compound & symmetry & case & functional & volume [Å3/atom] & measured \\
\hline
Ti & Im-3m & under 10 GPa & r2SCAN & 15.9 & Ti (Im-3m) at ambient pressure: volume = 17.68 Å³/atom (298 K, diffraction) \\
GaLiC & P6$_3$/mmc & - & PBE & 12.6 & - \\
MnVN & I4$_1$md & - & CHGNet 0.3.0 (machine-learned potential) & 10.3 & - \\
Cd$_6$S$_5$Te & P3m1 & - & Stillinger-Weber (force field) & 26.2 & - \\
TaPO$_5$ & C2/c & - & r2SCAN & 12.7 & TaPO5 (P21/c): volume = 14.08 Å³/atom (diffraction) \\
AlSb & F-43m & (111)-plane biaxial strain: +2% & PBEsol & 30.2 & unstrained AlSb (F-43m): volume = 28.86 Å³/atom (diffraction) \\
Sn2HfTiO6 & I4mm & - & PBEsol & 13.3 & - \\
CuCo & R-3m & uniaxial [11-20] strain of +0.75% & MACE-MPA-0 (machine-learned potential) & 11.5 & - \\